DFT results

crystal & symmetry & system & theory & average volume per atom [A^3/atom] & observed \\
\hline
rhombohedral Ba5Ti4GeB10O30 & R-3c & - & r2SCAN+rVV10 & 11.8 & - \\
orthorhombic CuTiSi & Pnma & - & r2SCAN meta-GGA & 13.6 & - \\
orthorhombic CoCuBa2N2 & Pbcm & - & r2SCAN meta-GGA & 20.7 & - \\
Sr3AuPO2 & Pmma & - & r2SCAN meta-GGA & 21.1 & - \\
hexagonal hafnium nitride (HfN) & P63/mmc & nonmagnetic calculation & r2SCAN meta-GGA & 11.6 & HfN (Fm-3m): volume 11.53 Å³/atom (diffraction) \\
tetragonal Mo2BaO6 & P4/m & - & r2SCAN meta-GGA & 13.2 & - \\
tetragonal In2TeS5 & I-4 & - & r2SCAN+rVV10 & 24.6 & - \\
hexagonal InZn2AgSe4 & P63mc & - & r2SCAN+rVV10 & 22.5 & - \\
rhombohedral Co3Mn2Ge & R-3m & - & r2SCAN meta-GGA & 12.9 & - \\
monoclinic CuNi3Ge3Si & Pm & - & DFT (PBEsol) & 13.2 & - \\
tetragonal Co2Mg3H12 & P-4m2 & - & r2SCAN meta-GGA & 7.5 & - \\
orthorhombic ReWSi & Pnma & - & r2SCAN meta-GGA & 14.4 & - \\
Cu2Se3 & Pbam & no spin & r2SCAN+rVV10 & 20.5 & - \\
monoclinic Ga3AuO6 & P21/m & - & r2SCAN meta-GGA & 11.6 & - \\
orthorhombic GaNiO3 & Pnma & - & r2SCAN+U & 10.1 & - \\
Mn3IrCu3Te & C2/m & - & r2SCAN meta-GGA & 14.4 & - \\
tetragonal Mo2Hf2N & P4/nmm & - & r2SCAN meta-GGA & 15.1 & - \\
monoclinic chromium tetrafluoride (CrF4) & C2/c & - & r2SCAN+U+rVV10 & 11.7 & volume 12.42 Å³/atom (diffraction) \\
BeAl2O4 & Pnma & - & r2SCAN meta-GGA & 8.1 & volume 8.14 Å³/atom (diffraction) \\
triclinic RuCrSbO7 & P1 & - & r2SCAN+U+rVV10 & 11.5 & - \\
orthorhombic MgCu2SiTe4 & Pnma & - & r2SCAN+rVV10 & 27.4 & - \\
Mg5CBi2 & C2/m & - & r2SCAN+rVV10 & 23.9 & - \\
Co3O2(TeO3) & P1 & - & r2SCAN+U+rVV10 & 11.7 & - \\
monoclinic TaScO3S & C2/m & - & r2SCAN+rVV10 & 13.1 & - \\